VSnS4, sheet; PBEsol; average nearest-neighbor distance 2.395 Å; separation of the outermost nuclei along the surface normal 2.865 Å; cell parameter a 3.403 Å; lattice constant b 6.223 Å; avg. NN distance at the V site (6 neighbors) 2.372 Å
orthorhombic NaNbO3 (sodium niobate) (space group Pna2_1), +3% biaxial strain in the (001) plane; LDA; atomic volume 11.7 Å³ per atom [measured: unstrained NaNbO3 (Pbcm): volume 11.92 Å³/atom (diffraction)]
hexagonal Na3Eu3GeAs4 (space group P6_3mc); PBE+U; formation energy per atom -0.74 eV/atom
rhombohedral AgBiS2 (silver bismuth sulfide) (space group R-3m); WC (remark: without LO-TO splitting); highest optical phonon frequency at Γ 256 cm-1